According to DFT (LDA), tetragonal Ge2O8ScTa (I-4m2) (remark: doubtful: it includes the strain energy of another functional's geometry) has a formation energy of -2.69 eV/atom.

According to WC, LaScCu2Ni2 (P-3m1) has a calculated band gap of 0.00 eV.

At the hybrid DFT (HSE06) level, In substituting for Cu (site 1 of 2) in Cu2ZnGeTe4 (I-4) (1 in 10) (remark: doubtful: it includes the strain energy of another functional's geometry) shows a substitution energy of 1.05 eV.

At the r²SCAN+SOC level, I incorporated on the Te sublattice in orthorhombic SnTe2Y3 (Immm) (25% I substitution) shows a density of states within about 0.4 eV of the Fermi level of 0.433 states/eV per atom.

According to HISS, tetragonal LaP2Rh2(100) surface (P4/nmm) (film thickness 8.3 Å) has a density of states within about 0.2 eV of the Fermi level of 0.218 states/eV per atom.

According to DFT (r2SCAN), the neutral Sc vacancy (12-fold site) in hexagonal Sc8Te (P-62m) (27-atom host supercell) has a mean outward shift of the defect site's first shell of neighbours of -0.005 Å and a largest shift of a host atom of 0.105 Å.

At the DD-PBE0 level, scrutinyite-type tin dioxide shows a calculated widest gap near the Fermi level of 3.736 eV and a calculated gap between filled and empty levels of 3.736 eV. As measured, SnO2 (Pbcn) has a band gap of 3.74 eV (film, optical transmission).

According to DFT (r2SCAN), trigonal AgAl6Cu2Ni(11-20) surface (P3m1) (film thickness 6.2 Å) has a mean distance to the nearest neighbour of 2.455 Å, a distance between the film's outermost nuclei of 4.378 Å and a shortest distance between two atoms of 2.357 Å.